DFT-HSE06 predicts that tetragonal Fe5Co3Pd2 (space group P4/mmm, tetragonal) (remark: doubtful: it includes the strain energy of another functional's geometry) has a formation energy of -0.34 eV/atom.
r2SCAN+D3(BJ) gives V_P (q = 0) (site 4 of 4) in orthorhombic phosphorus (space group Amm2, orthorhombic) (supercell size: 24 atoms) a net spin moment of the cell of 1 μB and a largest spin moment on one atom of 0.289 μB.
DFT-HSE06 gives La_Ca in hexagonal CaPd3Au2 (space group P6/mmm, hexagonal) (1/6 substitution) a substitution energy of -1.36 eV.
DFT-r2SCAN predicts that tetragonal MgSc2CSb (space group P4/mmm, tetragonal) has a density of states within about 0.4 eV of the Fermi level of 0.436 states/eV per atom.
BEEF-vdW gives Sb_Ge (site 2 of 2) in tetragonal Y8Ge5S (space group I-4, tetragonal) (1/10 substitution) (remark: doubtful: the cells may differ in a second way, such as a distortion that only some of them made, so their differences needn't come from the stated change) a density of states within about 0.4 eV of the Fermi level of 0.693 states/eV per atom.
SOGGA gives a (1 1 0)-oriented surface of tetragonal TiNb (space group P4/mmm, tetragonal) (12.1 Å slab) a work function of 4.73 eV.
HISS gives a (1 1 0)-oriented surface of orthorhombic La2Rh2Au (space group Cmmm, orthorhombic) (3.8 Å slab) a calculated band gap of 0.00 eV.
vdW-DF2 predicts that In_Ca (q = 0) in tetragonal Ca2Cu3InGa4 (space group P-4m2, tetragonal) (supercell size: 30 atoms) has a density of states within about 0.4 eV of the Fermi level of 0.422 states/eV per atom.
HISS gives a sheet of In4Se3S (space group Pm) (1 layer) (remark: doubtful) an ionization energy of 6.88 eV.
SevenNet-0 (machine-learned potential) predicts that V_In (q = 0) (site 2 of 3) in trigonal In3Ga3N4As2 (space group P3m1, trigonal) (36-atom supercell, elemental reference states) has a formation energy of -0.09 eV.
DFT (LDA) predicts that Cu_S (site 1 of 3) in monoclinic zirconium trisulfide (space group P2_1/m, monoclinic) (1/24 substitution) has a calculated gap between filled and empty levels of 0.000 eV.
DFT-r2SCAN predicts that Mg substituting for Ag in Ag2CdSiS4 (space group Pmn21) (1 in 8) has a substitution energy of -0.85 eV.
r2SCAN+D3(BJ) gives Pd_Nb (q = 0) (site 1 of 2) in orthorhombic Ti4Nb3Pd (space group Pmmm, orthorhombic) (32-atom supercell, elemental reference states) (remark: doubtful: it includes the strain energy of another functional's geometry) a formation energy of -1.53 eV.
DFT-r2SCAN predicts that the (101) surface of NbPt3Al2 (space group P4/mmm) (5.5 Å film) has a work function of 4.54 eV.
DFT-HSE06 gives a (1 1 0)-oriented surface of tetragonal RuCo4Al5 (space group P4/mmm, tetragonal) (8.1 Å slab) a calculated band gap of 0.00 eV.
LDA+U gives a (0 1 0)-oriented surface of monoclinic NaCoNi2O6 (space group C2/m, monoclinic) (12.5 Å slab) (remark: doubtful: it includes the strain energy of another functional's geometry) a surface energy of 1.75 J/m2.
DFT-HSE06 gives the (001) surface of ScRu4Sn6 (space group I-42m) (4.9 Å film) a calculated band gap of 0.00 eV.
PET-OMAD-S (machine-learned potential) gives a (1 1 0)-oriented surface of cubic LiMgPtSb (space group F-43m, cubic) (4.6 Å slab) a surface energy of 0.60 J/m2.
DFT-r2SCAN predicts that trigonal SrAgCu2Sb2 (space group P-3m1, trigonal) has a lattice constant a of 4.412 Å, a lattice constant c of 7.884 Å, a density of 7.072 g/cm³, a mean distance to the nearest neighbour of 2.786 Å and a shortest distance between two atoms of 2.658 Å.
rev-vdW-DF2 gives a sheet of Hf2ZrTi2S10 (space group C2/m) (2 layers) (remark: doubtful) a mean electron effective mass of 0.54 m_e.
DFT-HSE06 predicts that rhombohedral Ru3PtAl4 (space group R-3m, rhombohedral) has a calculated band gap of 0.00 eV.
DFT (LDA) predicts that V_Zn (q = 0) (site 1 of 2) in orthorhombic Cu2Zn3 (space group Fdd2, orthorhombic) (supercell size: 30 atoms) (remark: doubtful) has a density of states within about 0.4 eV of the Fermi level of 0.208 states/eV per atom.
SCAN+rVV10 predicts that N_i (q = 0) in monoclinic HfTi5V2N4 (space group Pm, monoclinic) (36-atom supercell, elemental reference states) (remark: doubtful: it includes the strain energy of another functional's geometry) has a formation energy of -3.01 eV.
r2SCAN+SOC predicts that Cd_Al (next to 8 Al and 4 Ti) in tetragonal TiTaAl4 (space group I-4m2, tetragonal) (1/16 substitution) (remark: doubtful: it includes the strain energy of another functional's geometry) has a substitution energy of 0.86 eV.
DFT-r2SCAN predicts that Pt_Ag in tetragonal Sc2AgAl2 (space group P4/mbm, tetragonal) (1/6 substitution) has a lattice constant a of 6.701 Å, a lattice constant c of 4.326 Å, a mean distance from the doped site to its 4 nearest neighbours of 2.550 Å and a change in volume per atom of -0.952 %.
DFT-HSE06 gives the (11-20) surface of Hf2CSe (space group R3m) (10.1 Å film) (remark: doubtful: it includes the strain energy of another functional's geometry) a surface energy of 2.20 J/m2.
DFT-HSE06 gives Rb_Ba in orthorhombic BaPtPdAl2 (space group Cmme, orthorhombic) (1/6 substitution) (remark: doubtful: it includes the strain energy of another functional's geometry) a substitution energy of 1.98 eV.
DFT-PBEsol gives orthorhombic Ca2SnSe4 (space group Pbam, orthorhombic) a lowest optical phonon at the zone centre (negative if imaginary) of 47.07 cm⁻¹.
DFT-PBEsol predicts that trigonal Nd2CN2O2 (space group P-3m1, trigonal) has a volume of 15.0 Å³/atom.
MACE-MPA-0 (machine-learned potential) predicts that hexagonal Y6Ga2Al (space group P-62m, hexagonal) (remark: without LO-TO splitting) has a highest zone-center phonon frequency of 205 cm-1.
PET-MAD-S 1.6+D3(BJ) (machine-learned potential) predicts that Te2As2Se (space group R-3m) has a bulk modulus of 31 GPa.
DFT (LDA) gives cubic Ba2ZrTiO6 (space group Fm-3m, cubic) a calculated widest gap near the Fermi level of 2.278 eV and a calculated gap between filled and empty levels of 2.278 eV. As measured, Ba2ZrTiO6 (alloy, Pm-3m) has a band gap of 3.3 eV (diffuse reflectance).